First-principles data

Q: What does DFT (PBE) give for Zn2STe in R3m?
A: The G_Hill is 25.82 GPa, the aggregate Young's modulus Y (VRH) is 66.55 GPa, the elastic stiffness c11 is 90.85 GPa, the elastic stiffness c12 is 33.28 GPa and the elastic stiffness c13 is 29.96 GPa.

In experiments on unstrained PbS (Fm-3m), the Young's modulus is 68.95 GPa (polycrystal, PECS sintered, resonant ultrasound spectroscopy). In experiments on unstrained PbS (cubic, Fm-3m), the shear modulus is 33 GPa (polycrystal, 293 K, isotropic average from single-crystal data) and the C12 is 29.8 GPa. In experiments on unstrained PbS (galena, Fm-3m), the C44 is 24.8 GPa (single crystal, 298 K). In experiments on unstrained PbS (rock salt, Fm-3m), the C11 is 127 GPa (300 K).
Q: What does rev-vdW-DF2 give for PbS (lead sulfide) in Fm-3m (in the unit cell of PbSe)?
A: The G_Hill is 25.78 GPa, the aggregate Young's modulus Y (VRH) is 62.18 GPa, the elastic stiffness c11 is 85.39 GPa, the elastic stiffness c12 is 10.18 GPa and the elastic stiffness c44 is 19.94 GPa.

Q: What does PET-OMAD-S (machine-learned potential) give for Al2PAs in R3m?
A: The G_Hill is 38.91 GPa, the aggregate Young's modulus Y (VRH) is 99.68 GPa, the elastic stiffness c11 is 136.5 GPa, the elastic stiffness c12 is 50.92 GPa, the elastic stiffness c13 is 41.23 GPa and the elastic stiffness c33 is 142.4 GPa.

Q: What does SevenNet-l3i5 (machine-learned potential) give for ScGaO3 in R32?
A: The G_Hill is 74.48 GPa, the aggregate Young's modulus Y (VRH) is 196.5 GPa, the elastic stiffness c11 is 310.1 GPa, the elastic stiffness c12 is 148.3 GPa, the elastic stiffness c13 is 116.6 GPa and the elastic stiffness c33 is 262.0 GPa.

Experimentally, CdSe (F-43m) has a Young's modulus of 53 GPa (film, on GaSb (211)B substrate, nanoindentation). Experimentally, CdSe (P63mc) has a shear modulus of 15.29 GPa (polycrystal, 295 K, from pulse-echo speeds of sound) and a Poisson's ratio of 0.37.
Task: estimate the Stillinger-Weber (force field) result for cubic cadmium selenide in F-43m.
Answer: G_Hill 31.25 GPa, aggregate Young's modulus Y (VRH) 78.48 GPa, elastic stiffness c11 87.50 GPa, elastic stiffness c12 36.53 GPa, elastic stiffness c44 35.82 GPa and Voigt-Reuss-Hill Poisson ratio ν_VRH 0.256

Task: estimate the MACE-MPA-0 (machine-learned potential) result for B2 WMo in Pm-3m.
Answer: G_Hill 138.8 GPa, aggregate Young's modulus Y (VRH) 366.9 GPa, E − E(Cmme) 1.53 meV/atom, Voigt-Reuss-Hill Poisson ratio ν_VRH 0.322, polycrystalline longitudinal elastic wave velocity vl 6.003 km/s and vt (polycrystal) 3.076 km/s

Task: estimate the PET-OMat-S (machine-learned potential) result for In2PAs in R-3m.
Answer: G_Hill 27.82 GPa, aggregate Young's modulus Y (VRH) 72.23 GPa, elastic stiffness c11 96.59 GPa, elastic stiffness c12 37.56 GPa, elastic stiffness c13 45.17 GPa and elastic stiffness c33 87.62 GPa

Q: What does PET-OMat-S (machine-learned potential) give for Mo3TlN in Pm-3m (on the lattice of Ti3TlN)?
A: The G_Hill is 97.47 GPa, the aggregate Young's modulus Y (VRH) is 252.8 GPa, the elastic stiffness c11 is 377.6 GPa, the elastic stiffness c12 is 122.6 GPa, the elastic stiffness c44 is 81.34 GPa and the Voigt-Reuss-Hill Poisson ratio ν_VRH is 0.297.

Q: What does PBE+U give for Ce3ZrO8 in P4/mmm?
A: The G_Hill is 73.71 GPa, the aggregate Young's modulus Y (VRH) is 196.2 GPa, the elastic stiffness c11 is 295.0 GPa, the elastic stiffness c12 is 178.7 GPa and the elastic stiffness c13 is 104.2 GPa.

Q: What does SevenNet-l3i5 (machine-learned potential) give for Sc2ZnSn in P4/mmm (remark: doubtful: it relaxed to a cell whose proportions differ from the given one's by over 8%)?
A: The G_Hill is 13.31 GPa, the aggregate Young's modulus Y (VRH) is 37.40 GPa, the elastic stiffness c11 is 86.25 GPa, the elastic stiffness c12 is 58.87 GPa, the elastic stiffness c13 is 61.22 GPa and the elastic stiffness c33 is 66.62 GPa.

Q: What does PET-OMat-S (machine-learned potential) give for Ti3W3SiGe2 in P-62m?
A: The G_Hill is 84.76 GPa, the aggregate Young's modulus Y (VRH) is 221.3 GPa, the elastic stiffness c11 is 323.1 GPa, the elastic stiffness c12 is 146.8 GPa, the elastic stiffness c13 is 139.8 GPa and the elastic stiffness c33 is 234.6 GPa.

In experiments on ZnO (P63mc), the shear modulus is 45.6 GPa (polycrystal, 298 K), the Young's modulus is 124 GPa (wurtzite), the Poisson's ratio is 0.358 (hexagonal, 293 K, polycrystal average from single-crystal data), the longitudinal speed of sound is 6.33 km/s and the transverse speed of sound is 2.84 km/s (293 K).
Q: What does MACE-MPA-0+D3(BJ) (machine-learned potential) give for wurtzite ZnO in P63mc?
A: The G_Hill is 38.97 GPa, the aggregate Young's modulus Y (VRH) is 107.0 GPa, the energy difference ΔE with respect to the zincblende phase is -3.97 meV/atom, the Voigt-Reuss-Hill Poisson ratio ν_VRH is 0.373, the polycrystalline longitudinal elastic wave velocity vl is 5.890 km/s and the vt (polycrystal) is 2.648 km/s.

Task: estimate the MEAM (force field) result for Mn3Fe3Ni2 in P4mm.
Answer: G_Hill 50.72 GPa, aggregate Young's modulus Y (VRH) 137.5 GPa, elastic stiffness c11 195.9 GPa, elastic stiffness c12 156.5 GPa, elastic stiffness c13 123.2 GPa and elastic stiffness c33 224.0 GPa

Task: estimate the PBE+D3(BJ) result for Ga2TeSe in R3m.
Answer: G_Hill 17.67 GPa, aggregate Young's modulus Y (VRH) 44.18 GPa, elastic stiffness c11 79.64 GPa, elastic stiffness c12 20.11 GPa and elastic stiffness c13 12.79 GPa

Task: estimate the MACE-MPA-0 (machine-learned potential) result for RuCoAl2 in P4/mmm.
Answer: G_Hill 116.0 GPa, aggregate Young's modulus Y (VRH) 287.8 GPa, elastic stiffness c11 321.6 GPa, elastic stiffness c12 119.9 GPa, elastic stiffness c13 107.2 GPa and elastic stiffness c33 348.9 GPa

Q: What does MACE-MPA-0 (machine-learned potential) give for IrSnO4 in Cmmm?
A: The G_Hill is 83.13 GPa and the aggregate Young's modulus Y (VRH) is 218.3 GPa.